Simulation summary

formula & symmetry & theory & result & expt. \\
\hline
cubic Cs2KCrCl6 & #225 & r²SCAN+U+rVV10 & volume 29.5 Å³ per atom & - \\
2H-LiTaSe2 & - & HSE06 & calculated least direct gap 1.81 eV & - \\
orthorhombic KCdF3 & Pnma & HSE06 & calculated least direct gap 5.42 eV & - \\
monoclinic Fe3Al3O6(BO3)2 & #11 & r2SCAN & formation energy -2.48 eV per atom & - \\
K3InP2 & Ibam & HSE06 & calculated band gap 1.54 eV & - \\
tetragonal KFe2OF5 & #123 & r²SCAN+U & largest atomic moment 3.84 μB; magnetisation 0.00 T; lead of parallel spins over the best other order -232.2 meV per magnetic atom & - \\
monoclinic Ba2TiO4 (barium orthotitanate) & #14 & r2SCAN & density 5.16 g/cm³; energy above competing phases -21 meV/atom; cohesive energy 6.16 eV/atom & density 5.3 g/cm³ (pycnometric) \\
monoclinic SnIrS & #14 & PBEsol & magnetic moment 0.00 μB per atom & - \\
tetragonal LiAlSe2 (lithium aluminum selenide) & #122 & PBE & magnetic moment 0.00 μB per atom & - \\
tetragonal NiRh2Al3 & #123 & r2SCAN & calculated band gap 0.00 eV & - \\
spinel CuInSnS4 & #74 & HSE06 & calculated least direct gap 1.53 eV & CuInSnS4 (I-4): band gap 1.4 eV (nanostructure, UV-vis absorption) \\
triclinic CuCdCl4·4H2O & #2 & a test of r²SCAN+rVV10's magnetic order (no splitting calculated) & mean altermagnetic splitting in HSE06 0.000 eV & - \\
cubic WO3 (tungsten(VI) oxide) & #197 & r²SCAN+D4 & formation energy -2.33 eV per atom & WO3 (distorted ReO3 type): formation enthalpy -200 kcal/mol (298 K) \\
rhombohedral Ca7Mn3F20 & #166 & r²SCAN+U & magnetic moment 0.00 μB per atom & - \\
BaFe4S7 & P1 & r2SCAN & calculated band gap 1.01 eV & - \\
BiPtTeCl & Pca21 & HSE06 & calculated least direct gap 0.96 eV & - \\
tetragonal PbF2 (lead(II) fluoride) & #129 & PBE0 & volume 15.9 Å³ per atom & PbF2 (Fm-3m): volume 17.46 Å³/atom (diffraction) \\
orthorhombic SbBr2F & #62 & r²SCAN+D4 & magnetic moment 0.00 μB per atom & - \\
cubic perovskite cesium strontium chloride & - & G0W0 from r²SCAN, before the exciton & calculated band gap by G0W0, before the exciton 8.22 eV & - \\
rhombohedral BeNiCo3O8 & #160 & r²SCAN+U & largest atomic moment 1.00 μB; magnetisation 0.00 T; lead of parallel spins over the best other order -25 meV per magnetic atom & - \\
Ta4RuB4 & Immm & PBE & formation energy -0.74 eV per atom & - \\
KNaSO4 & Cc & r2SCAN & density 2.61 g/cm³; energy above competing phases 25 meV/atom; cohesive energy 4.31 eV/atom & - \\
delta-triphosphorus pentanitride & #15 & r2SCAN & formation energy -0.06 eV per atom & P3N5 (phase not stated): formation enthalpy -70.4 kcal/mol, or -0.382 eV/atom (from red P) \\
Cs2RbYF6 & Fm-3m & GW (G0W0 from r²SCAN) & calculated band gap 10.39 eV & - \\